K3ScSi2O7 (space group P63/mmc) was studied in DFT (r2SCAN), where its ΔH_f equals -2.92 eV atom⁻¹.
Within DFT (r2SCAN), AgP2O6 (space group Cmcm) is found to have a ΔH_f of -1.80 eV atom⁻¹.
Within DFT (r2SCAN), Cd(BH4)2 (space group P42nm) is found to have a ΔH_f of -0.03 eV atom⁻¹.
In experiments on Eu2Sn2O7 (Fd-3m), the formation enthalpy is -2889 kJ/mol (drop solution calorimetry with the oxides' enthalpies). Eu2Sn2O7 (space group Fd-3m) was studied in DFT (r2SCAN), where its ΔH_f equals -2.55 eV atom⁻¹.
Ti2PbC MAX phase was studied in DFT (r2SCAN), where its ΔH_f equals -0.68 eV atom⁻¹.
HfP2S6 (space group Fdd2) was studied in r2SCAN+rVV10, where its ΔH_f equals -0.78 eV atom⁻¹.
Within r2SCAN+rVV10, EuGa2Se4 (space group Cccm) is found to have a ΔH_f of -1.20 eV atom⁻¹.
Bi6SeO12 (space group R-3) was studied in DFT (r2SCAN), where its ΔH_f equals -1.12 eV atom⁻¹.
Within r2SCAN+rVV10, zinc indium sulfide (Zn2In2S5) (space group R3m) is found to have a ΔH_f of -0.78 eV atom⁻¹.
strontium copper oxide (Sr4Cu2O7) (space group P21/c) was studied in DFT (r2SCAN), where its ΔH_f equals -2.20 eV atom⁻¹.
Within DFT (r2SCAN), SrCuP2O7 (space group P21/c) is found to have a ΔH_f of -2.44 eV atom⁻¹.
Sm3AgSiS7 (space group P63) was studied in DFT (r2SCAN), where its ΔH_f equals -1.75 eV atom⁻¹.
Within r2SCAN+rVV10, Cu2InGaTe2Se2 (space group C2) is found to have a ΔH_f of -0.41 eV atom⁻¹.
Within r2SCAN+rVV10, Mg(AsF6)2 (space group P-1) is found to have a ΔH_f of -2.63 eV atom⁻¹.
La3FeO7 (space group Cmcm) was studied in r2SCAN+U, where its ΔH_f equals -2.96 eV atom⁻¹.
CdInSbS (space group R3m) was studied in r2SCAN+rVV10, where its ΔH_f equals -0.42 eV atom⁻¹.